Simulation summary

Calculations on NH4C2HO4N6 (space group No. 14) with r2SCAN+rVV10 yield a G of 11 GPa and an E-modulus of 29 GPa.
Calculations on Sr2In2Ta3O10 (space group No. 139) with r2SCAN+rVV10 yield a G of 53 GPa and an E-modulus of 139 GPa.
Calculations on Ba6ZrTi4TaN12 (space group P21/m) with r2SCAN yield a G of 46 GPa and an E-modulus of 121 GPa.
Calculations on KNb3O8 (space group Cmcm) with r2SCAN yield a ΔHf of -2.85 eV per atom.
Calculations on tricobalt boride (space group No. 140) with r2SCAN yield a largest local moment of 1.78 μ_B, a magnetisation μ0M of 1.38 T, an absolute DOS spin polarization at EF of 49 % and an energy gain of the FM state over the most stable alternative spin configuration of 141 meV per magnetic atom. As measured, Co3B (Fe3C type, Pnma) has a saturation moment per atom of 0.84 μB (bulk magnetic measurements). As measured, Co3B (Pnma) has an ordered moment of 1.116 μB (for Co, saturation magnetization).
With r2SCAN+rVV10, we obtain for the (011) surface of Cs5RbPtTe2 (space group Amm2) a surface energy γ of 0.34 J/m2.
Calculations on Li3Y7Ge2S8 (space group P-1) with HSE06 yield a theoretical band gap of 0.29 eV.
With r2SCAN, we obtain for BaCr5Te2Se6 (space group No. 12) (remark: the magnetic order is undecided) a largest local moment of 3.14 μ_B, a magnetisation μ0M of 0.00 T, an absolute DOS spin polarization at EF of 0.00 % and an energy gain of the FM state over the most stable alternative spin configuration of -3 meV per magnetic atom.
Calculations on a (001)-oriented AgIn2AsSe2 surface (space group No. 119) with r2SCAN+rVV10 yield a surface energy γ of 0.32 J/m2.
Calculations on La15Pt7Ge9 (space group No. 11) with r2SCAN yield a ΔHf of -1.01 eV per atom.
With r2SCAN, we obtain for a (010)-oriented SrCu2SiSe4 surface (space group No. 23) an E_vac − E_VBM of 4.99 eV.
With r2SCAN, we obtain for KSbTe3O12·H2O (space group No. 1) a magnetization M of 0.00 μB per atom.
Calculations on Lu3GeNb3WO16 (space group P1) with r2SCAN yield a clamped-ion permittivity ε∞ computed with the r2SCAN functional of 5.19.
With r2SCAN+rVV10, we obtain for Sr4MgTe5 (space group R-3m) a ΔHf of -1.80 eV per atom.
With r2SCAN, we obtain for Cu4Ga3IrTe8 (space group No. 81) a G of 18 GPa and an E-modulus of 48 GPa.
Calculations on Zr3Hg2C2 (space group R-3m) with r2SCAN yield a G of 55 GPa and an E-modulus of 144 GPa.